Task: estimate the PBE result for c-boron arsenide.
Answer: cell volume per atom 14 Å³ per atom
Experimentally, it has a volume of 13.63 Å³/atom (diffraction).

Task: estimate the RPBE+D3 result for rock-salt lithium bromide.
Answer: cell volume per atom 21 Å³ per atom
Experimentally, it has a volume of 20.81 Å³/atom (diffraction).

Q: What does MACE-MPA-0+D3(BJ) (machine-learned potential) give for Pb3ZrTi2O9 [Pm]?
A: The cell volume per atom is 14 Å³ per atom.

Task: estimate the PET-MAD-S 1.6 (machine-learned potential) result for Mg2HgZnS4 [Pm].
Answer: cell volume per atom 23 Å³ per atom

Task: estimate the MACE-MPA-0 (machine-learned potential) result for MgCuO2 [I41/amd].
Answer: cell volume per atom 10 Å³ per atom

Q: What does MACE-MPA-0 (machine-learned potential) give for In6C3TeS2 [Cm]?
A: The cell volume per atom is 23 Å³ per atom.

Task: estimate the PET-MAD-S 1.6 (machine-learned potential) result for orthorhombic LaGaO3 [Pnma].
Answer: cell volume per atom 12 Å³ per atom
Measurements on LaGaO3 (Pnma) find a volume of 11.74 Å³/atom (diffraction).

Task: estimate the PBEsol result for TaNb2Ge6 [C222].
Answer: cell volume per atom 16 Å³ per atom

Task: estimate the PET-OMat-S (machine-learned potential) result for Nb2CN [C2/m].
Answer: cell volume per atom 11 Å³ per atom

Task: estimate the MACE-MPA-0 (machine-learned potential) result for Ti2CO [R-3m].
Answer: cell volume per atom 10 Å³ per atom

Q: What does MACE-MPA-0 (machine-learned potential) give for face-centered cubic platinum?
A: The cell volume per atom is 16 Å³ per atom.
When it is measured, the volume is 15.08 Å³/atom (diffraction).

Q: What does PBE+D3(BJ) give for Bi2Sb2Se3Te3 [Pm]?
A: The cell volume per atom is 30 Å³ per atom.